DFT results

| crystal | space group | case | expt. | theory | remark | result |
|---|---|---|---|---|---|---|
| GaScGeSiO7 | P1, No. 1 | -3% (001) biaxial strain, out-of-plane dimension fixed | - | r2SCAN | - | static εr 10.4 |
| W2Mo2S7Se | Pm | - | - | PET-OMAD-S+D3(BJ) (machine-learned potential) | - | Hill shear modulus 51.49 GPa; Hill-averaged Young's modulus 127.0 GPa; ν (Hill average) 0.233 |
| Bi2AlSc | R-3m, No. 166 | - | - | PBE | - | density of states within about 0.2 eV of the Fermi energy 0.556 states/eV per atom; mean carrier speed at the Fermi energy 5.081 10⁵ m/s |
| wurtzite indium monoarsenide | - | - | - | PBEsol | - | softest optical mode frequency at q = 0 (negative if unstable) 37.21 cm-1 |
| Sn2SiGeO8 | Immm, No. 71 | -2.25% (001) biaxial strain, out-of-plane dimension fixed | - | rigid-ion Morse (force field) | - | E_strain 24.80 meV atom⁻¹; mean in-plane stress σ∥ (positive = tensile) -18.05 GPa |
| Zn5CuO6 | P3m1, No. 156 | +2.25% [11-20]/[0001] shear strain | - | PBEsol | - | highest spin magnetic moment among all atomic sites 0.231 μB; E_strain 0.568 meV atom⁻¹; tangential stress 0.678 GPa |
| Ni2SeTe | P-3m1, No. 164 | same cell size and shape as Cr2SeTe | - | SCAN | - | spin polarization around the Fermi energy -8.69 %; highest spin magnetic moment among all atomic sites 1.320 μB |
| FeCrBP | Pmn21, No. 31 | - | - | PET-OMat-S (machine-learned potential) | - | mean atomic volume 9.8 Å³/atom |
| Co3Hf3GeSi2 | P-6, No. 174 | - | - | PBE | - | density of states within about 0.2 eV of the Fermi energy 0.645 states/eV per atom |
| FeMn5Ge2 | Amm2, No. 38 | +4.5% [100]/[010] shear strain | - | PET-OMat-S (machine-learned potential) | - | E_strain 2.247 meV atom⁻¹; tangential stress 1.344 GPa |
| Al2NiCo | P4/mmm, No. 123 | under 6 GPa | - | PET-OMAD-S (machine-learned potential) | - | softest optical mode frequency at q = 0 (negative if unstable) 194.1 cm-1 |
| GaInPAs | R3m, No. 160 | +1% (0001) biaxial strain, out-of-plane dimension fixed | - | PET-OMat-S (machine-learned potential) | - | E_strain 2.149 meV atom⁻¹; mean in-plane stress σ∥ (positive = tensile) 1.321 GPa |
| OsFeSr2O6 | Fm-3m, No. 225 | - | - | PET-OMat-S (machine-learned potential) | - | Hill shear modulus 77.76 GPa; Hill-averaged Young's modulus 198.2 GPa; C11 254.5 GPa; C12 92.06 GPa; C44 75.55 GPa; ν (Hill average) 0.274 |
| AlNb2C MAX phase | - | +1.6% (11-20) biaxial strain | - | PBEsol | - | mean atomic volume 14.6 Å³/atom |
| 3R-molybdenum(IV) sulfide | R3m, No. 160 | +1% (0001) biaxial strain | unstrained MoS2 (2H, P63/mmc): hole mass = 0.8 m_e (in the basal plane, 20 K, ARPES) | PBEsol | - | mh* (harmonic average over directions) 0.607 m₀ |
| PbMg | Pmma, No. 51 | -1.5% (001) biaxial strain | - | MACE-MPA-0 (machine-learned potential) | without LO-TO splitting | highest-frequency Γ mode without LO–TO splitting 170 cm-1 |
| WMo | Cmmm | +0.8% biaxial strain in the (100) plane | - | PBEsol | - | mean atomic volume 15.7 Å³/atom |
| MoNbAs2 | Pmm2, No. 25 | - | - | PBEsol | - | a-axis lattice constant 3.348 angstrom; unit-cell parameter b 3.388 angstrom; lattice constant c 5.803 angstrom; ρ 8.543 g/cc; average nearest-neighbour interatomic distance 2.564 angstrom; d_min(Mo–first shell) 2.558 angstrom |
| WZrHfC | P-6m2, No. 187 | - | - | PBE | - | density of states within about 0.2 eV of the Fermi energy 0.905 states/eV per atom |
| Sn4GeSeTe4 | R3m, No. 160 | -1.2% (0001) biaxial strain | - | PBEsol | - | out-of-plane strain normal to (0001) 1.321 % |
| zinc(II) sulfide | P63mc, No. 186 | +0.8% (11-20) biaxial strain | - | PET-OMAD-S (machine-learned potential) | - | E_strain 1.023 meV atom⁻¹; mean in-plane stress σ∥ (positive = tensile) 1.071 GPa |
| TiZrHf2N4 | P2/m, No. 10 | -1% (100) biaxial strain | - | MACE-MPA-0 (machine-learned potential) | - | E_strain 3.245 meV atom⁻¹; mean in-plane stress σ∥ (positive = tensile) -4.602 GPa |
| Bi2Ag | R-3m, No. 166 | - | - | AM05 | - | mean atomic volume 26.3 Å³/atom |
| calcium digermanide | I4/mmm, No. 139 | - | - | PBE | - | bulk modulus B0 50 GPa |
| In2GaAlO6 | R3 | +3% uniaxial strain along [0001] | - | PBE | - | electron effective mass 0.21 m₀ |
| NaH2P3O9 | P-1 | - | - | SevenNet-l3i5 (machine-learned potential) | without LO-TO splitting | highest-frequency Γ mode without LO–TO splitting 3345 cm-1 |
| Zn3MgO4 | Amm2, No. 38 | under uniaxial strain of -2.4% in the [010] direction | - | vdW-DF-cx | - | E_strain 2.132 meV atom⁻¹; axial stress under uniaxial loading (tensile positive) -2.404 GPa |
| NbTaP2 | Pmm2, No. 25 | under uniaxial strain of +2% in the [010] direction | - | MACE-MPA-0 (machine-learned potential) | - | E_strain 5.510 meV atom⁻¹; axial stress under uniaxial loading (tensile positive) 5.614 GPa |
| Mo4Se7Te | Pm | +3% biaxial strain in the (001) plane | - | PBE+D3(BJ) | - | mh* (harmonic average over directions) 0.803 m₀; E_strain 21.83 meV atom⁻¹; mean in-plane stress σ∥ (positive = tensile) 5.676 GPa |
| Ga2B3N4As | Imm2, No. 44 | - | - | PBEsol | doubtful | mh* (harmonic average over directions) 0.315 m₀ |
| Ni2PdPtGe4 | Pm, No. 6 | - | - | MACE-MPA-0 (machine-learned potential) | - | mean atomic volume 15.3 Å³/atom |
| In3AlAs4 | P-43m, No. 215 | - | - | PBE | - | ρ 4.996 g/cc; average nearest-neighbour interatomic distance 2.569 angstrom; a-axis lattice constant 6.065 angstrom; average distance from the As site to its 4 nearest neighbors 2.628 angstrom |